First-principles data

- NbTe [P-6m2]: HSE06 hybrid DFT volume 21 Å³/atom
- Mo₂ReNbSe₈ [Pmm2, no. 25]: r2SCAN+D3(BJ) volume 20 Å³/atom
- CuRhNb [I4mm, no. 107]: r2SCAN meta-GGA volume 15 Å³/atom
- Cu2TiSe3 [C2/m]: r2SCAN meta-GGA volume 20 Å³/atom
- Pt₅Mo [Cmmm, no. 65]: DFT (PBEsol) volume 15 Å³/atom
- PtV₄ [R-3m, no. 166]: DFT (PBEsol) volume 13 Å³/atom
- CuTi₂ZrN [P4/mmm, no. 123]: DFT (PBEsol) volume 14 Å³/atom
- Ta2NbAsB2 [Amm2]: TM volume 14 Å³/atom
- CoSb₂ (cobalt diantimonide) [I4/mcm, no. 140]: DFT (PBEsol) volume 19 Å³/atom
- TaNi2 [P6/mmm]: LAK volume 13 Å³/atom; vs lab value: TaNi2 (I4/mmm): volume 13.11 Å³/atom (diffraction)
- ZnSiN₂ (zinc silicon nitride) [R3m, no. 160], under an applied pressure of 2.5 GPa: DFT (PBEsol) volume 10 Å³/atom
- SnGe₄Si [Cm, no. 8]: DFT (PBEsol) volume 24 Å³/atom